First-principles data

## CsPbBr2I (P4/mmm), under biaxial strain of +1.6% in the (100) plane, other dimensions fixed
PET-OMat-S (machine-learned potential) results
total energy per atom referenced to zero strain: 3.151 meV/atom
mean in-plane stress σ∥ (positive = tensile): 0.650 GPa

## ScGaAl2O6 (Cm)
GGA-PBE results
theoretical electronic band gap: 3.82 eV

## TaNb3P4 (Pmm2)
MACE-MPA-0 (machine-learned potential) results
bulk modulus B0: 208 GPa

## AuCu2Sn3 (Cm), (001) in-plane biaxial strain of -1.5%
r2SCAN+D3(BJ) results
density of states N(E) averaged over approximately EF ± 0.4 eV: 0.329 states/eV per atom
total energy per atom referenced to zero strain: 3.827 meV/atom
mean in-plane stress σ∥ (positive = tensile): -2.180 GPa

## AuInSn2 (P-6m2)
GGA-PBEsol results
remark: doubtful
density of states N(E) averaged over approximately EF ± 0.2 eV: 0.416 states/eV per atom

## FeNiSi2O6 (R-3), (0001) in-plane biaxial strain of +2%
GGA-PBE results
theoretical electronic band gap: 0.00 eV

## HfN (P6_3/mmc), (0001) in-plane biaxial strain of -3%
r²SCAN results
frequency of the lowest Γ-point optical mode (negative values denote imaginary frequencies): 137.6 cm⁻¹

## Sr2Ca2As2O (Cmm2), -1% biaxial strain in the (100) plane
rev-vdW-DF2 results
directional harmonic mean hole mass ⟨1/mh*⟩⁻¹: 0.476 m_e

## rhombohedral KNbO3 (R3m), +1% biaxial strain in the (0001) plane
GGA-PBE results
a-axis lattice constant: 5.785 Å
unit-cell parameter c: 7.028 Å
crystallographic density Dx: 4.402 g/cm^3
average nearest-neighbor distance ⟨dNN⟩: 2.058 Å
minimum first-shell coordination distance d_min of O: 1.878 Å
longest O bond length in the first coordination shell: 1.878 Å
lab value: unstrained KNbO3 (perovskite type): density = 4.62 g/cm³ (X-ray cell volume)

## HfSSe (P3m1)
PBE0 results
theoretical electronic band gap: 2.08 eV

## CuF2 (Pbca)
r2SCAN+rVV10 results
volume per atom: 10.7 Å³/atom
lab value: CuF2 (P21/c): volume = 11.57 Å³/atom (diffraction)

## HfTiO4 (I-4m2), at 15 GPa
GW (G0W0 from PBE) results
theoretical Eg^dir: 4.366 eV

## Ga3BAs4 (R3m)
GFN1-xTB (tight binding) results
volume per atom: 21.2 Å³/atom

## Pt2PdGe2 (Amm2), pressurized to 2.5 GPa
r²SCAN results
density of states N(E) averaged over approximately EF ± 0.2 eV: 0.369 states/eV per atom

## HfTiN2 (C2/m), (100) in-plane biaxial strain of +3%
GGA-PBEsol results
longest Ti bond length in the first coordination shell: 2.298 Å
strain perpendicular to the (100) plane: -2.170 %

## ScGe2SbTe5 (P3m1), under uniaxial strain of +2.4% in the [11-20] direction
rev-vdW-DF2 results
volume per atom: 29.5 Å³/atom

## SnSb7 (R-3)
r²SCAN results
density of states N(E) averaged over approximately EF ± 0.2 eV: 0.443 states/eV per atom

## PbSrTi2O6 (P4mm), with the lattice vectors of BaSrTi2O6
PBE+U results
remark: doubtful
directional harmonic mean hole mass ⟨1/mh*⟩⁻¹: 1.536 m_e

## PtAg (P-6m2)
r²SCAN results
volume per atom: 16.1 Å³/atom

## α-GeSe (Pnma)
rev-vdW-DF2 results
a-axis lattice constant: 10.98 Å
lattice parameter b: 3.886 Å
unit-cell parameter c: 4.396 Å
crystallographic density Dx: 5.366 g/cm^3
average nearest-neighbor distance ⟨dNN⟩: 2.590 Å
lab value: a = 4.44, b = 3.86, c = 10.81 Å (orthorhombic layered, on the paper's own axes), density = 5.52 g/cm³ (orthorhombic)

## MgTiO3 (C2/m), (001) in-plane biaxial strain of +1%
GGA-PBE results
volume per atom: 11.5 Å³/atom
lab value: unstrained MgTiO3 (R-3): volume = 10.25 Å³/atom (diffraction)

## Ti2Ga (P6_3/mmc), uniaxial ε_[11-20] = +2%, ε⊥ = 0
GGA-PBEsol results
theoretical electronic band gap: 0.00 eV

## GaAl6As5Sb2 (R3m), (0001) in-plane biaxial strain of +1.6%
PET-OMat-S (machine-learned potential) results
total energy per atom referenced to zero strain: 4.910 meV/atom
mean in-plane stress σ∥ (positive = tensile): 1.910 GPa

## SiSe2 (P3121), -1% biaxial strain in the (0001) plane
PBE0 results
theoretical electronic band gap: 2.97 eV
lab value: unstrained SiSe2 (phase not stated): band gap = 2.4 eV